Calculated properties

CaMnF6 [C2/m], (010) surface, 11.4 Å film by r2SCAN+rVV10 => electron affinity 6.01 eV
Mg3H4Si2O9 [P31m], sheet, 1 layer by r2SCAN+rVV10 (remark: doubtful) => electron affinity 0.55 eV
cuprous oxide (Cu<sub>2</sub>O) [No. 63], (110) face, 13.1 Å film by r2SCAN+rVV10 => electron affinity 4.97 eV; vs experiment: Cu2O (Pn-3m): electron affinity 3.1 eV (approximate value)
strontium zinc oxide (SrZnO<sub>2</sub>) [No. 33], (100) face, 9.4 Å film by r2SCAN => electron affinity 1.36 eV
(11-20) Ga<sub>4</sub>BAs<sub>3</sub>Sb<sub>2</sub> surface [No. 160], 4.0 Å film by vdW-DF3-opt2 => electron affinity 3.98 eV
magnesium acetylide (MgC<sub>2</sub>), slab cut parallel to the (110) plane, about 14 Å thick, with Ge for the outermost C by TASK => electron affinity 3.70 eV
rubidium silver chloride (Rb<sub>2</sub>AgCl<sub>7</sub>) [No. 12], (100) face, 10.0 Å film by rev-vdW-DF2 => electron affinity 5.36 eV
sodium monophosphide (NaP), slab cut parallel to the (001) plane, about 10 Å thick, with Li for the outermost Na by TASK => electron affinity 1.14 eV
beryllium mercury sulfide (BeHgS<sub>2</sub>) [No. 31], (010) face, 7.6 Å film by LDA => electron affinity 4.36 eV
MgHgS2 [Pna21], (100) surface, 7.1 Å film by PBEsol => electron affinity 4.30 eV
potassium lithium zinc telluride (KLiZnTe<sub>2</sub>) [No. 12], (100) face, 12.0 Å film by PBEsol => electron affinity 2.68 eV
tin germanide (SnGe<sub>2</sub>) [No. 12], (001) face, 8.2 Å film, hydrogen-capped by r2SCAN => electron affinity 3.76 eV
cesium lead bromide (CsPbBr<sub>3</sub>) [No. 63], (100) face, 4.5 Å film by HISS+SOC => electron affinity 3.24 eV
bismuth selenoiodide (BiSeI) [No. 11], isolated sheet, 3 layers by r2SCAN+D3(BJ) => electron affinity 4.52 eV; vs experiment: BiSeI (Pnma): electron affinity 4.1 eV (film, UPS ionisation energy minus the measured optical gap)
CsTeSe3 [P21/c], (001) surface, 19.6 Å film by HSE06 => electron affinity 2.83 eV
chromium(III) oxychloride (CrOCl), isolated sheet by LAK => electron affinity 4.87 eV